Simulation summary

* CuBS2 in No. 122, -1.2% biaxial strain in the (001) plane: GGA-PBEsol lattice constant a 4.887 Å, lattice constant c 9.128 Å, density 4.220 g/cm³, mean distance to the nearest neighbour 2.007 Å, shortest distance from S to its first shell of neighbours 1.934 Å, longest distance from S to its first shell of neighbours 1.934 Å [measured: unstrained CuBS2 (I-42d): a = 5.044, c = 8.947 Å (powder X-ray diffraction)]